Simulation summary

Within HSE06+D3, Ga2TeSe (R3m, rhombohedral) is found to have a computed band gap of 1.36 eV. Experimentally, GaTe0.5Se0.5 (alloy, monoclinic, C2/m) has a band gap of 1.8 eV (nanostructure, photoluminescence).